First-principles data

C15 LuFe2 in Fd-3m
functional: PBEsol
volume per atom: 14.3 Å^3/atom

chalcopyrite CGSe
functional: MS2
volume per atom: 21.7 Å^3/atom
observed: volume = 21.76 Å³/atom (293 K, diffraction)

o-lithium tetrahydridoborate
functional: PBE
volume per atom: 8.9 Å^3/atom

praseodymium hexaboride in Pm-3m, No. 221
functional: BEEF-vdW
volume per atom: 10.2 Å^3/atom
observed: volume = 10.00 Å³/atom (diffraction)